Simulation summary

LiICl₂ (space group P6₃/mmc), pressure: 1 GPa / LDA (remark: doubtful: the gap is so narrow that the bands may be crossed or inverted) / calculated smallest direct gap: 0.080 eV
Pb₃SSe₂ (space group P3̄m1), (0001)-plane biaxial strain: -1.5% / PBEsol0 / calculated smallest direct gap: 1.141 eV
c-Hf₃N₄, (110)-plane biaxial strain: +1.5% / QSGW / calculated smallest direct gap: 2.018 eV [measured: unstrained Hf3N4 (I-43d): band gap = 1.8 eV (at an unstated temperature, by x-ray absorption and emission)]
wurtzite-stannite MgCu₂SiSe₄ / MN12-SX / calculated smallest direct gap: 2.240 eV
InSeCl (space group Pmmn) / HSE06+D3 / calculated smallest direct gap: 1.699 eV / median energy of optical excitations: 6.412 eV
CH7N3O3 (space group P21/c) / rVV10 / calculated smallest direct gap: 3.309 eV
Bi₂Ga₂Te₃S₃ (space group Pm), lattice parameters set to Bi₂In₂Te₃S₃ values / r²SCAN+rVV10 / calculated smallest direct gap: 0.551 eV
FeC₄O₄ (space group Ibam), -1% [100] uniaxial strain / r²SCAN0 / calculated smallest direct gap: 4.238 eV